Task: estimate the r²SCAN+rVV10 result for Ca2PbI6 in P-31m.
Answer: atomic volume 41.5 Å^3/atom

Q: What does r2SCAN give for LiRhIn2 in #225?
A: The ρ(300 K) for 8 nm × 8 nm wire from r2SCAN is 20.5 μΩ·cm.

Task: estimate the HSE06 result for KIF6 in #148.
Answer: calculated band gap 5.04 eV

Task: estimate the r²SCAN+rVV10 result for CaHgBr4 in C2/m.
Answer: ΔH_f -1.40 eV/atom

Task: estimate the r2SCAN result for CsHBr4 in C2/m.
Answer: atomic volume 33.4 Å^3/atom

Q: What does r2SCAN give for BaTi(BO3)2 in R-3m?
A: The D_calc is 4.21 g/cc and the E_coh per atom is 6.66 eV/atom.

Task: estimate the r²SCAN+rVV10 result for ZnBeP2Se6 in #146.
Answer: ΔH_f -0.34 eV/atom

Task: estimate the r2SCAN result for CeNi4Si in Cmmm.
Answer: ΔH_f -0.56 eV/atom

Task: estimate the r²SCAN+rVV10 result for CsBaSb in #62.
Answer: ΔH_f -1.02 eV/atom

Measurements on TeI (P-1) find a volume of 38.41 Å³/atom (diffraction).
Task: estimate the optB86b-vdW result for TeI in #8.
Answer: atomic volume 36.8 Å^3/atom

Q: What does r2SCAN give for Th2C2N in #12?
A: The net spin moment is 0.00 μ_B/atom.

Q: What does r²SCAN+rVV10 give for CsBeH3 in #71?
A: The ΔE vs. competing phases is -2 meV/atom.

Task: estimate the r2SCAN result for ScAl2O3N in #160.
Answer: ΔH_f -2.99 eV/atom

Task: estimate the r2SCAN result for RbNa2O(OH) in I4mm.
Answer: atomic volume 14.1 Å^3/atom

Task: estimate the r2SCAN result for anti-K2NiF4-type Ba4As2O.
Answer: atomic volume 33.0 Å^3/atom

Q: What does r2SCAN give for KCd6(P3O10)(P2O7)2 in #11?
A: The high-frequency dielectric constant is 2.89, the min ω_opt(Γ) is 21 cm-1 and the wavenumber of the highest vibrational mode at the Brillouin zone center with TO–LO splitting is 1245 cm-1.

Task: estimate the r2SCAN result for Rb6(TeO3)TeF2 in P3m1.
Answer: calculated Kane energy E_P of the lowest direct interband transition 0.26 eV

Q: What does PBE give for CdSb2O6 in #162?
A: The ΔH_f is -1.32 eV/atom.

Q: What does r2SCAN give for Ca5MgTi6O18 in #143 (window: 120 400)?
A: The frequency of the most intense Raman mode in the 120–400 cm⁻¹ range is 274 cm-1, the Raman scattering efficiency of the strongest peak in the 120–400 cm⁻¹ range is 1072.6 10⁻⁹ per cm and steradian, the total Raman dS/dΩ (non-LO modes, 120–400 cm⁻¹) is 4069.3 10⁻⁹ per cm and steradian, the fraction of the full spectrum's integrated Raman intensity due to the strongest line from 120 to 400 cm⁻¹ is 19 % and the frequency of the highest optical mode at q = 0 neglecting LO–TO splitting is 839 cm-1.

Task: estimate the a calculation of effective masses (r²SCAN on HSE06's structure, without spin-orbit coupling) result for LiBa2CuH6 in #123.
Answer: average hole effective mass 0.35 m_e, electron DOS mass 0.60 m_e, lightest principal electron mass 0.51 m_e, effective electron mass m_n* in the direction of largest mass 0.65 m_e, energy of the next band above the CBM at the same k-point, relative to the CBM 0.08 eV and DOS effective mass m_d* for holes 0.37 m_e

Task: estimate the r²SCAN+rVV10 result for Sc3CuN in #221.
Answer: D_calc 4.27 g/cc, ΔE vs. competing phases 79 meV/atom, E_coh per atom 5.26 eV/atom and Fermi-level density of states 0.68 per eV per atom

Task: estimate the r2SCAN result for NaYRuH6 in F-43m.
Answer: ΔH_f -0.59 eV/atom

Q: What does phonons alone in r²SCAN, at 300 K give for ScMoRu2 in Fm-3m?
A: The electronic mean free path ℓ at T = 300 K is 2.4 nm.

Q: What does r²SCAN+rVV10 give for CsHfIO6 in #91?
A: The ΔH_f is -1.86 eV/atom.

Q: What does r2SCAN give for YPb2 in #63?
A: The net spin moment is 0.00 μ_B/atom.

Task: estimate the r2SCAN result for Sb2OS2 in #129.
Answer: electron DOS mass 2.84 m_e, lightest principal electron mass 0.17 m_e, effective electron mass m_n* in the direction of largest mass 4.92 m_e, energy of the next band above the CBM at the same k-point, relative to the CBM 0.07 eV, DOS effective mass m_d* for holes 0.50 m_e and m_h* along the lightest direction 0.04 m_e

Task: estimate the r2SCAN result for PtSnS in #29.
Answer: high-frequency dielectric constant ε_∞ (r2SCAN) 16.77

Q: What does DD-r²SCANH with spin-orbit coupling give for LiTlO in R-3m?
A: The calculated band gap is 2.29 eV.

Q: What does r2SCAN give for Ag2O3 in #43?
A: The shear modulus is 39 GPa and the modulus of elasticity is 102 GPa.

Q: What does r2SCAN give for AcGe in #63?
A: The atomic volume is 30.2 Å^3/atom.

Task: estimate the r²SCAN+rVV10 result for Tl2SiP2 in #72.
Answer: D_calc 6.64 g/cc, ΔE vs. competing phases 87 meV/atom, E_coh per atom 3.34 eV/atom and Fermi-level density of states 0.17 per eV per atom

Q: What does r²SCAN+rVV10 give for Hf2SiAsTe2 in #115?
A: The net spin moment is 0.00 μ_B/atom.